Computed values

DFT (PBEsol) gives CsKCaBrI3 in Imm2 (remark: without LO-TO splitting) a highest zone-center phonon frequency of 224 cm-1.
DFT (PBEsol) predicts that orthorhombic HgCdSe₂ in Pmc2₁ has a formation energy of -0.4 eV/atom.
r2SCAN+SOC predicts that tetragonal MoVC in I4̄2d has a volume of 12 Å³/atom.
MACE-MPA-0 (machine-learned potential) gives tetragonal CuHg₂AlS₄ in I4̄2m a lowest optical phonon at the zone centre (negative if imaginary) of 41.46 cm⁻¹.
PBEsol+SOC predicts that monoclinic Ba₂Se₅S in C2 has a calculated band gap of 0.4 eV.
r2SCAN meta-GGA predicts that tetragonal TaSbO₅ in P4/nmm has a volume of 14 Å³/atom.
r2SCAN meta-GGA predicts that trigonal Ga₅AlP₃Sb₃ in P3m1 has a lowest optical phonon at the zone centre (negative if imaginary) of 35.44 cm⁻¹, a mean lattice thermal conductivity at 300 K of 16.66 W/(m K), a lattice thermal conductivity across the c axis at 300 K of 20.83 W/(m K) and a mean lattice thermal conductivity at 300 K with a single isotope of each element of 16.97 W/(m K).
optB88-vdW predicts that monoclinic HfTiSe₄ in P2/m has a calculated band gap of 0.0 eV.
r2SCAN meta-GGA gives tetragonal Ta₄CoP in I422 (remark: doubtful) a phonon-limited resistivity at 300 K of 79 μΩ cm.
r2SCAN+SOC gives tetragonal AgTlTe in P4/nmm (remark: doubtful: it includes the strain energy of another functional's geometry) a formation energy of -0.2 eV/atom. As measured, AgTlTe (Pnma) has a formation enthalpy of -63.6 kJ/mol, or -0.22 eV/atom (298 K, EMF).
SevenNet-0 (machine-learned potential) predicts that B20 PtAl in P2₁3 (shear strain of +0.75% between the [110] and [001] directions) has a lowest optical phonon at the zone centre (negative if imaginary) of 65.51 cm⁻¹.
r2SCAN meta-GGA predicts that Ni2PdS4 in Cmmm (at 12 GPa) has a volume of 14 Å³/atom.
HSE06+D3(BJ) predicts that AgC2S2O6F6 in P-1 has a volume of 14 Å³/atom. In the lab, it shows a volume of 13.86 Å³/atom (293 K, diffraction).
DFT (PBEsol) gives triclinic Cu₂Al₂S₂TeSe in P1 a hole mass (harmonic mean over directions) of 0.376 m_e, a shear modulus (Hill average) of 31.19 GPa, a Young's modulus (Hill average) of 82.29 GPa, a highest zone-centre vibration of the computed cell of 415.8 cm⁻¹, an energy of mixing from CuAlSTe and CuAlSSe in the Cc structure of 8.452 meV/atom and a Poisson's ratio (Hill average) of 0.319.
r2SCAN meta-GGA predicts that tetragonal LaFeMnSi₂ in I4̄m2 (remark: doubtful; without LO-TO splitting) has a highest zone-center phonon frequency of 373 cm-1.
optB88-vdW predicts that Mg2Rh4GaSi in P4/mmm has a formation energy of -0.6 eV/atom.
HSE06 hybrid DFT predicts that tetragonal Ti₂ZnSb₃ in P4̄m2 (remark: doubtful: it includes the strain energy of another functional's geometry) has a formation energy of -0.4 eV/atom.
r2SCAN meta-GGA gives cubic Cs₂KMoF₆ in Fm3̄m a highest zone-centre vibration of the computed cell of 527.5 cm⁻¹.
RPA@r2SCAN gives trigonal AgPbIrH₆ in P3m1 a formation energy of 0.2 eV/atom.
HSE06 hybrid DFT gives tau-MnAl in P4/mmm (-1% uniaxial strain parallel to [100]) a net magnetic moment of 1.8 μB/atom.
DFT-LDA predicts that tetragonal LiN₃ in I4/mcm (remark: doubtful: it includes the strain energy of another functional's geometry) has a formation energy of -0.3 eV/atom. Measurements on LiN3 (C2/m) find a formation enthalpy of 10.8 kJ/mol (298 K).
DFT (PBEsol) predicts that TiHfNbC3 in Imm2 has a bulk modulus of 278 GPa.
DFT (PBEsol) gives monoclinic ScGa₂AlN₄ in P2/m a shear modulus (Hill average) of 134.6 GPa, a Young's modulus (Hill average) of 337.9 GPa, a Poisson's ratio (Hill average) of 0.255, a longitudinal speed of sound in a polycrystal of 8.427 km/s and a transverse speed of sound in a polycrystal of 4.832 km/s.
GFN1-xTB (tight binding) predicts that alpha-Si₃N₄ (+4.5% equibiaxial strain in (112̄0)) has an energy relative to the unstrained cell of 48.46 meV/atom and a mean in-plane stress, positive in tension of 14.51 GPa.